We ran r²SCAN on willemite-II Si3N4 in I-43d, no. 220 and found that its formation energy is -1.2 eV per atom. Measurements on Si3N4 (β, P63) find a formation enthalpy of -1.226 eV/atom.
We ran r2SCAN+rVV10 on K2B5C4N3 in Amm2, no. 38 and found that its formation energy is -0.6 eV per atom.
When BaSc6Zr3C6 in C2/m, no. 12 is calculated with r²SCAN, the formation energy is -0.6 eV per atom.
When CsCu5O3 in P-3m1 is calculated with r2SCAN+U+rVV10, the formation energy is -0.7 eV per atom.
When KAg2SbS4 in I-42m, no. 121 is calculated with r²SCAN, the formation energy is -0.5 eV per atom.
We ran r2SCAN+rVV10 on LiReO2F4 in P-42_1m, no. 113 and found that its formation energy is -2.5 eV per atom.
When RbBr3 in Pnma is calculated with r2SCAN+rVV10, the formation energy is -1.1 eV per atom. As measured, RbBr3 (Pnma) has a formation enthalpy of -100 kcal/mol, or -1.084 eV/atom (298 K).
We ran r²SCAN on NaLa3SiSe3 in I4132 and found that its formation energy is -1.8 eV per atom.
When Zn2NHF2 in Cc, no. 9 is calculated with r²SCAN, the formation energy is -1.4 eV per atom.
We ran r²SCAN on TcPt4 in R-3m, no. 166 (NM calculation) and found that its formation energy is -0.1 eV per atom.
We ran r2SCAN+rVV10 on TiTa3S6 in P6322 and found that its formation energy is -1.4 eV per atom.
We ran r²SCAN on K2BaGe4B14N14 in P1, no. 1 and found that its formation energy is -1.2 eV per atom.
When Er2V2O7 in Fd-3m is calculated with HSE06, the formation energy is -3.2 eV per atom.
We ran r²SCAN on MgAs2O5 in P-1, no. 2 and found that its formation energy is -1.8 eV per atom.
We ran r²SCAN on Ca3PbCdS5 in Cm, no. 8 and found that its formation energy is -1.7 eV per atom.
We ran r²SCAN on HfTa2O7 in Pnna and found that its formation energy is -3.3 eV per atom.
When WSeS in R3m, no. 160 is calculated with r²SCAN, the formation energy is -0.7 eV per atom.
When Lu2Pd in I4/mmm is calculated with r²SCAN, the formation energy is -0.6 eV per atom.
We ran r²SCAN on SrAl2O4 in Pnma, no. 62 and found that its formation energy is -3.2 eV per atom. In the lab, SrAl2O4 (P21) shows a formation enthalpy of -2338.9 kJ/mol (298 K).
When Ti2N in P-3m1, no. 164 is calculated with r²SCAN, the formation energy is -1.4 eV per atom. When Ti2N (P42/mnm) is measured, the formation enthalpy is -397.4 kJ/mol (handbook value quoted as experimental).
When Zn8In8Sb8HTe8 in Cm is calculated with r2SCAN+rVV10, the formation energy is -0.3 eV per atom.
When Ag2Au in Cmcm is calculated with r2SCAN+D4, the formation energy is 0.0 eV per atom.
We ran r²SCAN on MgRh2Ge2 in P-3m1, no. 164 and found that its formation energy is -0.5 eV per atom.
When Mg2RuH6 in Fm-3m, no. 225 is calculated with r2SCAN+rVV10, the formation energy is -0.4 eV per atom.